Simulation summary

Compound; Symmetry; System; Functional; Result; experiment
TaRuSi; Ima2; +1% biaxial strain in the (001) plane; DFT-r2SCAN; "a-axis length 7.335 angstrom; unit-cell edge length b 11.26 angstrom; unit-cell parameter c 6.412 angstrom; density 11.67 g/cc; nearest-neighbor distance averaged over all atoms 2.518 angstrom; shortest Ta nearest-neighbour distance 2.571 angstrom"; TaRuSi (orthorhombic TiFeSi type, Ima2): a = 7.132, b = 11.292, c = 6.547 Å (300 K, powder XRD, on the paper's own axes)
Co₄GeSi₃; R3; -; DFT-PBE; "a-axis length 6.322 angstrom; unit-cell parameter c 7.801 angstrom; density 7.244 g/cc; nearest-neighbor distance averaged over all atoms 2.331 angstrom; shortest Ge nearest-neighbour distance 2.369 angstrom; maximum first-shell bond length around germanium 2.788 angstrom"; -
NbMoIr₆; P-6m2; at 2.5 GPa; DFT-PBEsol; "a-axis length 5.489 angstrom; unit-cell parameter c 4.393 angstrom; density 19.44 g/cc; nearest-neighbor distance averaged over all atoms 2.703 angstrom; Ir-site bond length averaged over the 12 nearest neighbours 2.725 angstrom"; -
InGaZnO₄; R3m; -; DFT-PBE; "a-axis length 3.356 angstrom; unit-cell parameter c 26.11 angstrom; density 6.140 g/cc; nearest-neighbor distance averaged over all atoms 2.009 angstrom; shortest In nearest-neighbour distance 2.216 angstrom; maximum first-shell bond length around indium 2.220 angstrom"; InGaZnO4 (R-3m): density 6.1 g/cm³ (single crystal, epitaxial film, X-ray reflectivity)
AgBi₂; Cmcm; -; DFT-PBEsol; "a-axis length 7.477 angstrom; unit-cell edge length b 10.09 angstrom; unit-cell parameter c 4.410 angstrom; density 10.50 g/cc; nearest-neighbor distance averaged over all atoms 3.038 angstrom; shortest Bi nearest-neighbour distance 3.064 angstrom"; -
TaWMo2Si8; Pmmm; +1.5% biaxial strain in the (100) plane; DFT-r2SCAN; "a-axis length 3.182 angstrom; unit-cell edge length b 6.551 angstrom; unit-cell parameter c 8.022 angstrom; density 7.758 g/cc; nearest-neighbor distance averaged over all atoms 2.627 angstrom; shortest Si nearest-neighbour distance 2.601 angstrom"; -
PtSeTe; P3m1; at 2 GPa; PBE+D3(BJ); "a-axis length 3.902 angstrom; unit-cell parameter c 4.808 angstrom; density 10.52 g/cc; nearest-neighbor distance averaged over all atoms 2.599 angstrom; shortest Se nearest-neighbour distance 2.577 angstrom; maximum first-shell bond length around selenium 2.577 angstrom"; -
RuNbO4; Cmmm; -; DFT (LDA); "a-axis length 6.444 angstrom; unit-cell edge length b 6.542 angstrom; unit-cell parameter c 3.077 angstrom; density 6.604 g/cc; nearest-neighbor distance averaged over all atoms 1.981 angstrom; shortest Ru nearest-neighbour distance 1.976 angstrom"; -